Calculated properties

F4 Li2 Mg1 in P4$_{1}$22
functional: r²SCAN
bulk modulus: 66 GPa

Pb12Ti11TcO35F in P1, pH: 7
functional: a Pourbaix diagram (r2SCAN, with tabulated energies of ions and oxides)
driving force to decompose in water at pH 7 and 1.23 V: 0.09 eV per atom
share of its atoms other than O and H that dissolve or leave as gas at pH 7 and 1.23 V: 8 %
volume of the solids with oxygen that it turns into at pH 7 and 1.23 V, over its own: 1.0

Cd2 Ge4 Mg1 N8 Zn1(010) surface in P1, against: water
functional: band alignment (HSE06, as a correction to r2SCAN+rVV10)
remark: about 0.5 eV more on a face of like energy
margin for making oxygen at pH 7 by HSE06: 1.04 eV

tetragonal LiInO$_{2}$
functional: HSE
magnetic moment: 0.00 μB/atom